DFT results

According to r2SCAN meta-GGA, CaTiSe$_{2}$ (Pmmn, no. 59) (remark: the magnetic order is undecided) has a site magnetic moment (max.) of 1.20 μ_B, a μ$_{0M}$ of 0.00 T, a magnitude of the spin polarization at the Fermi level of 0.00 % and a min(E$_{non}$-FM) − E$_{FM}$ of -63 meV per magnetic atom.

According to r2SCAN meta-GGA, Na$_{4}$SrLa$_{3}$Ta$_{2}$V$_{6}$O$_{24}$ (R32, no. 155) (remark: the magnetic order is undecided) has a site magnetic moment (max.) of 0.93 μ_B, a μ$_{0M}$ of 0.18 T and a magnitude of the spin polarization at the Fermi level of 100 %.

At the r2SCAN meta-GGA level, TaRe3Co8B4 (Pm) shows a site magnetic moment (max.) of 0.96 μ_B, a μ$_{0M}$ of 0.00 T, a magnitude of the spin polarization at the Fermi level of 0.00 % and a min(E$_{non}$-FM) − E$_{FM}$ of -12 meV per magnetic atom.

At the r2SCAN+U+rVV10 level, NiTeO$_{3}$ (Pnma, no. 62) shows a site magnetic moment (max.) of 1.69 μ_B, a μ$_{0M}$ of 0.00 T and a min(E$_{non}$-FM) − E$_{FM}$ of -26 meV per magnetic atom. In experiments on NiTeO3 (Pnma), the ordered moment is 1.88 μB (for Ni, along b, 2.5 K, neutron powder diffraction).